| compound | symmetry | system | functional | remark | volume per atom [Å³/atom] | experimental value |
|---|---|---|---|---|---|---|
| Sn$_{2}$Co$_{4}$Fe$_{3}$ | P$\bar{3}$m1 | - | DFT-HSE06 | - | 13.6 | - |
| Cd$_{6}$Pb$_{2}$Se$_{7}$S | Cm | - | DFT-HSE06 | - | 24.7 | - |
| NbVCN | C2/m | pressure: 9 GPa | DFT-r2SCAN | - | 9.8 | - |
| Al$_{3}$CoNb$_{2}$ | R$\bar{3}$m | - | SevenNet-l3i5 (machine-learned potential) | - | 14.9 | - |
| ordered Mo$_{0.5}$W$_{0.5}$N$_{2}$ | P$\bar{6}$m2 | under biaxial strain of +3% in the (11$\bar{2}$0) plane | DFT-HSE06 | - | 9.7 | - |
| MoGa | R-3m | - | r²SCAN-L | - | 15.5 | - |
| NiAu2 | Cmmm | Cmmm order | DFT-r2SCAN | - | 15.3 | - |
| Cu$_{2}$SrSiS$_{4}$ | I$\bar{4}$2m | - | DFT-r2SCAN | - | 19.7 | - |
| CdAuF5 | P-1 | - | DFT-r2SCAN | - | 16.1 | - |
| IBr$_{3}$ | P$\bar{1}$ | - | HSE06+D3 | - | 38.6 | - |
| K$_{2}$Ti$_{4}$O$_{9}$ (potassium tetratitanate) | C2/m | uniaxial strain ∥ [010]: +2.4% | SevenNet-l3i5 (machine-learned potential) | - | 13.9 | - |
| Ni$_{2}$CeP$_{2}$ | I4/mmm | - | DFT-r2SCAN | - | 14.4 | - |
| Pu (plutonium) | Fm$\bar{3}$m | - | MACE-MPA-0 (machine-learned potential) | not the ground state | 23.4 | Pu (P21/m): volume 20.03 Å³/atom (diffraction) |
| CdSr$_{2}$Sb$_{2}$ | Cmc2$_{1}$ | - | DFT-PBEsol | - | 32.7 | - |
| AlB5N6 | P3m1 | -2.4% biaxial strain in the (10-10) plane | PET-MAD-S 1.6 (machine-learned potential) | - | 6.4 | - |
| Se (selenium) | R$\bar{3}$m | pressure: 8 GPa | HSE06+D3(BJ) | - | 19.7 | Se (P21/c) at ambient pressure: volume 30.28 Å³/atom (diffraction) |
| SnZr$_{4}$Se$_{10}$ | C2/m | - | GFN1-xTB (tight binding) | doubtful: it relaxed to a cell whose proportions differ from the given one's by over 8% | 23.4 | - |
| Fe$_{2}$Sr$_{3}$O$_{4}$I$_{2}$ | I4/mmm | - | PET-OMat-S (machine-learned potential) | - | 21.5 | - |
| Co$_{4}$Y$_{2}$SiGe | Amm2 | non-spin-polarized | DFT-PBEsol | - | 15.2 | - |
| Ru$_{3}$Ti$_{5}$ | P4/mmm | under biaxial strain of +2.4% in the (100) plane | DFT-PBEsol | - | 15.1 | - |
| ordered IrGe$_{0.4}$Si$_{0.6}$ | P2/m | pressure: 4.5 GPa | DFT-r2SCAN | - | 13.7 | - |
| Sc$_{4}$SbS$_{2}$ | Cmcm | - | PET-OMAD-S (machine-learned potential) | - | 19.7 | - |
| GaNiLaSi | Cmcm | - | MACE-MPA-0 (machine-learned potential) | - | 19.1 | - |
| anticotunnite lithium oxide | - | uniaxial strain ∥ [001]: +1.5% | rigid-ion Morse (force field) | - | 7.8 | unstrained Li2O (Fm-3m): volume 8.23 Å³/atom (diffraction) |